Crystal, Symmetry, System, Theory, Remark, Result, experimental value
xenon, "Fm-3m, No. 225", -, rVV10, doubtful, hole mass (harmonic mean over directions) 1.137 m_e, -
AlGaOSc₆, "P4₂/mmc, No. 131", -, SevenNet-0 (machine-learned potential), -, transverse speed of sound in a polycrystal 2.902 km/s; elastic Debye temperature 368.0 K, -
NiCuIn2Bi4, P3m1, -, PET-OMat-S (machine-learned potential), -, lowest optical phonon at the zone centre (negative if imaginary) 39.58 cm⁻¹, -
V4Pt5Pd, P4/mmm, -, LDA, -, density of states within about 0.2 eV of the Fermi level 0.779 states/eV per atom, -
C₂InPbSc₄, "P-6m2, No. 187", -, r²SCAN, -, energy of formation -0.77 eV per atom, -
CdHgS₆Zn₄, "P3m1, No. 156", -, HLE16, -, mean electron mass 0.33 electron masses, -
P₄Sc₅Se, "R-3m, No. 166", -, r²SCAN, -, density of states within about 0.2 eV of the Fermi level 0.218 states/eV per atom; shear modulus (Hill average) 68.80 GPa; Young's modulus (Hill average) 167.5 GPa; elastic constant C11 188.3 GPa; elastic constant C12 49.09 GPa; elastic constant C13 60.45 GPa, -
As₂CrMo, "Pmc2₁, No. 26", 12 GPa, r²SCAN, -, longest distance from Cr to its first shell of neighbours 2.482 Å; change in volume -5.841 %, -
Ba₅In, "P4/mmm, No. 123", -, PET-OMat-S (machine-learned potential), -, shear modulus (Hill average) 7.39 GPa; Young's modulus (Hill average) 17.88 GPa; elastic constant C11 22.08 GPa; elastic constant C12 3.13 GPa; elastic constant C13 6.76 GPa; elastic constant C33 15.34 GPa, -
monoclinic gallium(III) selenide, -, -, LDA, -, computed band gap 0.98 eV, band gap = 2.28 eV (optical absorption edge)
GaAl5As4Sb2, P3m1, +5.4% shear strain between [0001] and [1-100], HSE, -, computed smallest direct gap 0.562 eV; energy relative to the unstrained cell 7.183 meV/atom; shear stress 1.699 GPa, -
Al₂CoSn₂, "C2/m, No. 12", -, r²SCAN, -, energy of formation 0.04 eV per atom, -